{"compound": "Be4CdZn3Te8", "space_group": "P3m1", "method": "rSCAN", "calculated VBM–CBM gap [eV]": 1.7}
{"compound": "VTaNb", "space_group": "P3m1", "method": "HSE06", "calculated VBM–CBM gap [eV]": 0.0}
{"compound": "HfAgInSn", "space_group": "Pmmm", "method": "r²SCAN+SOC", "calculated VBM–CBM gap [eV]": 0.0}
{"compound": "Cu2Al2TeSeS2", "space_group": "P1", "method": "r²SCAN+D3(BJ)-ATM", "calculated VBM–CBM gap [eV]": 1.6}
{"compound": "Bi3S3O2", "space_group": "I4/mmm", "system": "uniaxially strained by +3% along [100]", "method": "r²SCAN+D3(BJ)-ATM", "calculated VBM–CBM gap [eV]": 0.2}
{"compound": "La3C2", "space_group": "P-3m1", "method": "r2SCAN", "calculated VBM–CBM gap [eV]": 0.0}
{"compound": "LaCoAs", "space_group": "I41md", "method": "AM05+SOC", "calculated VBM–CBM gap [eV]": 0.0}
{"compound": "LaNbO4", "space_group": "P2/c", "system": "using the LuNbO4 cell parameters", "method": "HSE06", "calculated VBM–CBM gap [eV]": 5.2, "experiment": "LaNbO4 (C2/c): optical gap = 4.35 eV (from a fit that allows for excitons, at an unstated temperature, by diffuse reflectance, on a powder)"}
{"compound": "Ta4CoSi", "space_group": "I422", "system": "uniaxially strained by +0.8% along [110]", "method": "HSE06", "calculated VBM–CBM gap [eV]": 0.0}
{"compound": "ZrSn2S2Se4", "space_group": "C2/m", "system": "at 2 GPa", "method": "HISS", "calculated VBM–CBM gap [eV]": 1.1}
{"compound": "Zr2TiPt", "space_group": "P4/mmm", "method": "LDA", "calculated VBM–CBM gap [eV]": 0.0}
{"compound": "WV2S5Te", "space_group": "Cm", "system": "using the WMo2S5Te cell parameters", "method": "PBEsol+DMFT", "calculated VBM–CBM gap [eV]": 0.0}
{"compound": "Sr4Ti3O10", "space_group": "I4/mmm", "system": "(001) plane strained biaxially by +1%", "method": "AM05", "calculated VBM–CBM gap [eV]": 1.8, "experiment": "Sr4Ti3O10 (I4/mmm): band gap = 3.39 eV (film, 49.3 nm, in the basal plane, ellipsometry and reflectivity)"}
{"compound": "SrGa2P2", "space_group": "P63/mmc", "system": "on the lattice of SrAl2P2", "method": "evGW@r²SCAN", "calculated VBM–CBM gap [eV]": 0.9}
{"compound": "Zr3C2N", "space_group": "I4/mmm", "method": "r2SCAN", "calculated VBM–CBM gap [eV]": 0.0}
{"compound": "Mg2Cu3S4Te", "space_group": "R3m", "system": "under uniaxial strain of +3% in the [0001] direction, other dimensions fixed", "method": "HSE06", "calculated VBM–CBM gap [eV]": 0.0}